Calculated properties

Task: estimate the DFT-PBEsol result for hexagonal Mo₃InSe₃ [P6₃/m].
Answer: enthalpy of formation -0.44 eV/atom

Q: What does rev-vdW-DF2 give for hexagonal WMoTe₄ [P-6m2]?
A: The enthalpy of formation is -0.15 eV/atom.

Task: estimate the SCAN result for Fe2P-type Pd₂Ge (remark: doubtful: it includes the strain energy of another functional's geometry).
Answer: enthalpy of formation -0.59 eV/atom

Q: What does DFT (LDA) give for tetragonal Mg₂ZnO₃ [I4/mmm] (remark: doubtful: it includes the strain energy of another functional's geometry)?
A: The enthalpy of formation is -2.42 eV/atom.

Task: estimate the r2SCAN+D3(BJ) result for WMoReS6 [Cm].
Answer: enthalpy of formation -0.81 eV/atom

Q: What does SevenNet-0 (machine-learned potential) give for hexagonal La2O3 [P-3m1]?
A: The enthalpy of formation is -3.47 eV/atom.
As measured, it has a formation enthalpy of -1790 kJ/mol (A-type hexagonal, 298 K).

Q: What does DFT (r2SCAN) give for monoclinic Ge₄Si [C2/m] (remark: doubtful: it includes the strain energy of another functional's geometry)?
A: The enthalpy of formation is 0.01 eV/atom.

Task: estimate the DFT-PBEsol result for cubic BaPtAs.
Answer: enthalpy of formation -0.98 eV/atom

Q: What does DFT-PBEsol give for orthorhombic Ta₂NbWMo₂ [Cmm2]?
A: The enthalpy of formation is -0.08 eV/atom.

Q: What does MACE-MPA-0 (machine-learned potential) give for trigonal Zn₄SO₃ [P3m1]?
A: The enthalpy of formation is -1.29 eV/atom.

Q: What does DFT-PBEsol give for Si5CGe4 [Imm2]?
A: The enthalpy of formation is 0.13 eV/atom.

Q: What does DFT-PBEsol give for AlGaP2 [Cm]?
A: The enthalpy of formation is -0.49 eV/atom.

Q: What does DFT-PBE give for α-NaHg?
A: The enthalpy of formation is -0.26 eV/atom.
In experiments on NaHg (Cmcm), the formation enthalpy is -47.3 kJ/mol (powder, 291 K, calorimetry).

Task: estimate the PET-OMat-S (machine-learned potential) result for a sheet of ScNbS2Se2 [C2/m] (1 layer) (remark: doubtful: it includes the strain energy of another functional's geometry).
Answer: enthalpy of formation -1.16 eV/atom

Q: What does DFT-PBE give for orthorhombic TiTaNbC₃ [Imm2] (remark: doubtful: it includes the strain energy of another functional's geometry)?
A: The enthalpy of formation is -0.72 eV/atom.

Task: estimate the PBEsol+D3(BJ) result for trigonal Zn₆P₃Br₂Cl [P31m].
Answer: enthalpy of formation -0.26 eV/atom

Q: What does PW91 give for a nanosheet of Ta₃CrSe₈ (remark: doubtful: it includes the strain energy of another functional's geometry)?
A: The enthalpy of formation is -0.71 eV/atom.

Task: estimate the DFT (r2SCAN) result for β-Sn₃N₄ [P6₃/m] (remark: doubtful: it includes the strain energy of another functional's geometry).
Answer: enthalpy of formation 0.15 eV/atom

Task: estimate the DFT (r2SCAN) result for tetragonal Cu₂STe [P4mm] (remark: doubtful: it includes the strain energy of another functional's geometry).
Answer: enthalpy of formation -0.12 eV/atom

Task: estimate the DFT-PBE result for tetragonal Ta₄Co₈AlAg₃ [I4/mmm].
Answer: enthalpy of formation -0.01 eV/atom

Q: What does DFT-PBE give for HfTi2N3 [I4/mmm]?
A: The enthalpy of formation is -1.72 eV/atom.

Q: What does SevenNet-0 (machine-learned potential) give for SnGeO4 [C2]?
A: The enthalpy of formation is -1.49 eV/atom.

Task: estimate the DFT-PBEsol result for rhombohedral Sn₃GeTe₄ [R3m].
Answer: enthalpy of formation -0.23 eV/atom

Task: estimate the MACE-MPA-0 (machine-learned potential) result for rhombohedral GaSc₂AlO₆ [R3].
Answer: enthalpy of formation -3.09 eV/atom